scheelite-type lithium scandium tetrafluoride | DFT-r2SCAN | volume: 10.3 Å³ per atom
KYSiSe4 in #19 | r2SCAN+rVV10 | volume: 27.7 Å³ per atom
antifluorite dirubidium sulfide | DFT-HSE06 | volume: 39.3 Å³ per atom; vs lab value: volume 37.31 Å³/atom (diffraction)
Nb3AuH2 in #40 | DFT-r2SCAN | volume: 12.8 Å³ per atom
Li2FeBO4 in Pc | r2SCAN+U | volume: 9.1 Å³ per atom
NaNiF3 in Pnma | DFT-r2SCAN | volume: 11.2 Å³ per atom; vs lab value: volume 11.42 Å³/atom (diffraction)
Cs2VF4 in I4/mmm | DFT-PBEsol | volume: 18.6 Å³ per atom
gallium monosulfide in #12 | r2SCAN+D4 | volume: 21.8 Å³ per atom; vs lab value: GaS (P63/mmc): volume 21.57 Å³/atom (diffraction)